{"formula": "orthorhombic Cu₂ZnSiSe₄", "case": "boron at the zinc position, 1 out of 4", "xc": "r2SCAN", "computed widest gap near the Fermi level [eV]": 0.421, "computed gap between filled and empty levels [eV]": 0.000, "expt.": "undoped Cu2ZnSiSe4 (wurtz-stannite, Pmn21): band gap 2.2 eV (indirect, E parallel to c, extrapolated to 0 K)"}
{"formula": "NbS2F2", "sg": "P-1", "case": "neutral S interstitial, 30-atom cell", "xc": "HLE17", "computed widest gap near the Fermi level [eV]": 1.696, "computed gap between filled and empty levels [eV]": 1.696}
{"formula": "Ir1 K1 S2", "sg": "#166", "case": "neutral native S interstitial (S_i), 28-atom supercell", "xc": "SCAN0", "computed widest gap near the Fermi level [eV]": 3.421, "computed gap between filled and empty levels [eV]": 3.421}
{"formula": "H6PNO4", "sg": "I-42d", "xc": "mBEEF", "computed widest gap near the Fermi level [eV]": 6.215, "computed gap between filled and empty levels [eV]": 6.215, "expt.": "optical gap 6.8 eV (approximate one-photon absorption edge)"}
{"formula": "Ag1 Ca1 F3", "sg": "#161", "case": "neutral antisite Ag on the Ca sublattice (Ag_Ca), 30-atom supercell", "xc": "r2SCAN", "computed widest gap near the Fermi level [eV]": 1.944, "computed gap between filled and empty levels [eV]": 0.504}
{"formula": "K2CdSnS4", "sg": "C2", "case": "I substituting for S (site 2 of 2), 6.25% I", "xc": "r2SCAN0", "remark": "doubtful", "computed widest gap near the Fermi level [eV]": 2.039, "expt.": "undoped K2CdSnS4 (monoclinic): band gap 2.2 eV"}
{"formula": "C4A3", "sg": "#217", "case": "As at the Al position (As_Al), x_As = 8.33%", "xc": "r2SCAN0", "computed widest gap near the Fermi level [eV]": 5.457, "computed gap between filled and empty levels [eV]": 5.457}
{"formula": "Cd3 Se4 Te1 Zn2", "sg": "#160", "xc": "HSE06", "computed widest gap near the Fermi level [eV]": 0.730, "computed gap between filled and empty levels [eV]": 0.730}
{"formula": "3R-silver gallate", "case": "Au at the Ag position (Au_Ag), on 1 of 7 sublattice sites", "xc": "HSE06", "computed widest gap near the Fermi level [eV]": 1.938, "computed gap between filled and empty levels [eV]": 1.938, "expt.": "undoped AgGaO2 (R-3m): optical gap 2.4 eV (powder, optical onset)"}
{"formula": "Al1 Cu1 Se4 Sn1", "sg": "#74", "case": "Hg at the Cu position (Hg_Cu), on 1 of 4 sublattice sites", "xc": "HSE06", "computed widest gap near the Fermi level [eV]": 0.533, "computed gap between filled and empty levels [eV]": 0.000, "expt.": "undoped Al1 Cu1 Se4 Sn1 (tetragonal): band gap 1.9 eV"}
{"formula": "ScBi3Sb2Te9", "sg": "P3m1", "case": "Sn substituting for Bi (site 3 of 3), 1 in 9", "xc": "rVV10", "computed widest gap near the Fermi level [eV]": 0.256, "computed gap between filled and empty levels [eV]": 0.000}
{"formula": "In7GaTe3Se5", "sg": "P3m1", "case": "neutral Se vacancy (site 2 of 5), 48-atom cell", "xc": "HISS", "computed widest gap near the Fermi level [eV]": 0.887, "computed gap between filled and empty levels [eV]": 0.887}
{"formula": "Cl6 In2 K1 La1", "sg": "#146", "case": "neutral vacancy on the Cl sublattice (V_Cl) (site 2 of 2), 30-atom supercell", "xc": "r2SCAN+rVV10", "computed widest gap near the Fermi level [eV]": 2.174, "computed gap between filled and empty levels [eV]": 0.844}
{"formula": "Br6 Fr2 Sc1 Tl1", "sg": "#225", "case": "Cl at the Br position (Cl_Br), on 1 of 24 sublattice sites", "xc": "HSE06", "computed widest gap near the Fermi level [eV]": 4.213, "computed gap between filled and empty levels [eV]": 4.213}
{"formula": "Ga2 S1 Se1", "sg": "#8", "case": "neutral antisite Ga on the Se sublattice (Ga_Se) (site 2 of 3), 36-atom supercell", "xc": "rVV10", "computed widest gap near the Fermi level [eV]": 0.421, "computed gap between filled and empty levels [eV]": 0.000}
{"formula": "wurtzite zinc monoselenide", "sg": "#186", "case": "Pd at the Zn position (Pd_Zn), on 1 of 18 sublattice sites", "xc": "HSE06", "remark": "doubtful: the run may have ended in a false, metastable or unconverged electronic or spin state", "computed widest gap near the Fermi level [eV]": 0.873, "computed gap between filled and empty levels [eV]": 0.000, "expt.": "undoped ZnSe (wurtzite, P63mc): band gap 2.8 eV (300 K, direct)"}
{"formula": "bismuth oxytelluride", "sg": "#139", "xc": "HSE06", "computed widest gap near the Fermi level [eV]": 0.301, "computed gap between filled and empty levels [eV]": 0.301}
{"formula": "Hg2 Se1 Te4 Zn3", "sg": "#8", "case": "I at the Te position (I_Te) (site 3 of 4), on 1 of 12 sublattice sites", "xc": "HSE06", "computed widest gap near the Fermi level [eV]": 0.399, "computed gap between filled and empty levels [eV]": 0.000}
{"formula": "Bi1 Cu1 S3 Sr1", "sg": "#63", "xc": "SCAN+rVV10", "computed widest gap near the Fermi level [eV]": 1.605, "computed gap between filled and empty levels [eV]": 1.605}
{"formula": "tungstia", "sg": "#57", "xc": "PBEsol", "computed widest gap near the Fermi level [eV]": 1.191, "computed gap between filled and empty levels [eV]": 1.191, "expt.": "WO3 (phase not stated): band gap 2.8 eV (orthorhombic)"}
{"formula": "zirconium trisulphide", "sg": "#11", "xc": "r2SCAN", "computed widest gap near the Fermi level [eV]": 1.456, "computed gap between filled and empty levels [eV]": 1.456, "expt.": "band gap 2.0 eV (roughly, at an unstated temperature)"}
{"formula": "Al1 As1 Ga1 Sb1", "sg": "#8", "xc": "TASK", "computed widest gap near the Fermi level [eV]": 1.187, "computed gap between filled and empty levels [eV]": 1.187}
{"formula": "Cd3 Hg2 Se6 Zn1", "sg": "#6", "case": "As at the Se position (As_Se) (site 5 of 6), on 1 of 12 sublattice sites", "xc": "HSE06", "remark": "doubtful: the run may have ended in a false, metastable or unconverged electronic or spin state", "computed widest gap near the Fermi level [eV]": 0.654, "computed gap between filled and empty levels [eV]": 0.000, "net spin moment of the cell [μB]": 0.000, "largest spin moment on one atom [μB]": 0.000}
{"formula": "Al3 As4 In3 Sb2", "sg": "#21", "xc": "HSE06", "computed widest gap near the Fermi level [eV]": 1.220, "computed gap between filled and empty levels [eV]": 1.220}
{"formula": "lanarkite-type lead oxymolybdate", "xc": "HSE06", "computed widest gap near the Fermi level [eV]": 4.071, "computed gap between filled and empty levels [eV]": 4.071, "expt.": "band gap 4.25 eV (single crystal, optical absorption edge)"}
{"formula": "InGa6Sb7", "sg": "P1", "case": "neutral Ga vacancy (site 1 of 6), 28-atom cell", "xc": "r2SCAN", "computed widest gap near the Fermi level [eV]": 0.245, "computed gap between filled and empty levels [eV]": 0.000}
{"formula": "CsRb3Cu2P2", "sg": "Pm", "case": "Ba substituting for Cs, 1 in 4", "xc": "r2SCAN", "computed widest gap near the Fermi level [eV]": 1.197, "computed gap between filled and empty levels [eV]": 0.000}
{"formula": "Ge1 Mn1 O5 Y1", "sg": "#2", "case": "neutral vacancy on the Mn sublattice (V_Mn) (site 1 of 2), 32-atom supercell", "xc": "HSE06", "computed widest gap near the Fermi level [eV]": 2.227, "computed gap between filled and empty levels [eV]": 2.227, "net spin moment of the cell [μB]": 3, "largest spin moment on one atom [μB]": 2.668}
{"formula": "Li1 Na1 Te2 Zn1", "sg": "#156", "case": "Hg at the Na position (Hg_Na), on 1 of 9 sublattice sites", "xc": "HSE06", "remark": "doubtful", "computed widest gap near the Fermi level [eV]": 0.466, "net spin moment of the cell [μB]": 1, "largest spin moment on one atom [μB]": 0.326}
{"formula": "B4 Ga3 P7", "sg": "#119", "case": "Al at the B position (Al_B) (site 1 of 2), x_Al = 25%", "xc": "HISS", "computed widest gap near the Fermi level [eV]": 1.411, "computed gap between filled and empty levels [eV]": 1.411}
{"formula": "Fe1 La2 Li1 O6", "sg": "#148", "case": "Ge at the O position (Ge_O), on 1 of 24 sublattice sites", "xc": "mBEEF", "remark": "not the ground state", "computed widest gap near the Fermi level [eV]": 0.924, "computed gap between filled and empty levels [eV]": 0.924}
{"formula": "Li2ZnSnSe4", "sg": "Pc", "xc": "DD-RSH-CAM+SOC", "computed widest gap near the Fermi level [eV]": 3.059, "computed gap between filled and empty levels [eV]": 3.059, "expt.": "band gap 2.0 eV (monoclinic)"}